DFT results

trigonal AsSCl (space group P3m1, no. 156)
functional: PET-MAD-S 1.6+D3(BJ) (machine-learned potential)
Voigt–Reuss–Hill shear modulus: 15.70 GPa
Young's modulus (Voigt–Reuss–Hill average): 39.29 GPa
elastic stiffness c11: 80.12 GPa
elastic stiffness c12: 29.70 GPa
elastic stiffness c13: 8.63 GPa
elastic stiffness c33: 26.49 GPa

ZrW2Mo5 (space group I4/mmm)
functional: HSE06
K0: 262 GPa

triclinic AlIn4P4Sb (space group P1, no. 1)
functional: rev-vdW-DF2
effective mass of electrons: 0.05 m_e

orthorhombic tantalum carbide TaC (space group Cmcm, no. 63)
functional: HSE06
mean atomic volume: 12.1 Å^3/atom
experimental value: TaC (Fm-3m): volume 11.04 Å³/atom (diffraction)

trigonal PbCd2SeTe2 (space group P3m1, no. 156), lattice parameters set to PbGe2SeTe2 values
functional: r²SCAN+rVV10
mean distance to the closest neighbouring atom: 2.978 Å
average first-shell bond length around the Cd site: 2.973 Å

orthorhombic radium strontium sulfide Ra3SrS4 (space group Cmmm, no. 65)
functional: r2SCAN
mean atomic volume: 34.1 Å^3/atom

orthorhombic intermetallic Cu5ZnAl2 (space group Cmmm, no. 65), lattice parameters set to Ni5ZnAl2 values
functional: PBEsol
ρ(300 K): 3.1 micro-ohm cm

orthorhombic intermetallic MoAgCu2 (space group Pmm2, no. 25)
functional: HSE06
mean atomic volume: 14.3 Å^3/atom

orthorhombic intermetallic Ti3Ru4Al (space group Pmmm, no. 47)
functional: HSE06
calculated bandgap energy: 0.00 eV

monoclinic ordered Sr0.5Ca0.5O2 (space group C2, no. 5)
functional: HSE06
calculated bandgap energy: 5.10 eV

monoclinic cesium sodium thallium chloride CsNa2TlCl4 (space group P2/m, no. 10)
functional: PBEsol
polycrystalline shear wave velocity: 1.582 km s⁻¹
elastic-constant Debye temperature TD: 172.4 K

triclinic Zn2GeSiBiSb3 (space group P1, no. 1)
functional: r²SCAN+SOC
N(E) within ~0.2 eV of EF: 0.016 states/eV per atom